Calculated properties

DFT-r2SCAN run on wolframite NbInO₄, +1.5% uniaxial strain along [010], other dimensions held finished: calculated lowest direct bandgap = 3.799 eV
DFT-PBEsol run on V5Co7 (C2/m) finished: mass density = 8.400 g/cm^3, average nearest-neighbor distance ⟨dNN⟩ = 2.428 Å, a-axis lattice constant = 7.914 Å, lattice parameter b = 3.492 Å, c = 10.01 Å, β (conventional cell) = 107.4 degrees
PET-OMat-S (machine-learned potential) run on TiNb₂Mn₃ intermetallic (P4/mmm) finished: formation energy per atom = -0.21 eV/atom
PBE0 run on TiSiO4 (Pmmm) finished: calculated lowest direct bandgap = 3.614 eV
GFN1-xTB (tight binding) run on wurtzite InAs (P63mc), -0.8% biaxial strain in the (10-10) plane finished: cell volume per atom = 27.9 Å3/atom [expt.: unstrained InAs (F-43m): volume = 27.79 Å³/atom (diffraction)]
DFT-PBEsol run on indium aluminum phosphide In₆AlP₇ (R3m) finished: reciprocal of the direction-averaged inverse hole effective mass = 0.162 m_e
DFT-HSE06 run on gamma′-AlNi₃ finished: C44 = 134.4 GPa, largest atomic spin magnetic moment = 0.525 μ_B, Poisson's ratio from the Hill-averaged bulk and shear moduli = 0.295, polycrystalline longitudinal sound velocity = 6.251 km/s, aggregate shear-wave velocity VS = 3.370 km/s, Debye temperature ΘD from the average sound velocity = 501.8 K [expt.: C44 = 125.1 GPa (single crystal, 300 K), ordered moment = 0.075 μB (cubic Cu3Au type (L1_2), for Ni, magnetisation), Poisson's ratio = 0.305 (polycrystal, 298 K), Debye temperature = 467 K (Cu3Au type, calorimetric, from fit at 10 to 15 K)]
DFT-PBEsol run on Ga₆NP₅ (P3m1) finished: cell volume per atom = 18.6 Å3/atom
DFT-PBEsol run on Rb2AgF5 (P4/mmm) finished: cell volume per atom = 19.6 Å3/atom
optB88-vdW run on MoW₂S₄Te₂ (Cm) (remark: doubtful: it includes the strain energy of another functional's geometry) finished: formation energy per atom = -0.68 eV/atom
DFT-r2SCAN run on silver gold cadmium antimonide Ag₇AuCd₂Sb (Cm) finished: cell volume per atom = 18.5 Å3/atom
DFT-r2SCAN run on Sn₆Ge₅C (P3m1) finished: cell volume per atom = 26.5 Å3/atom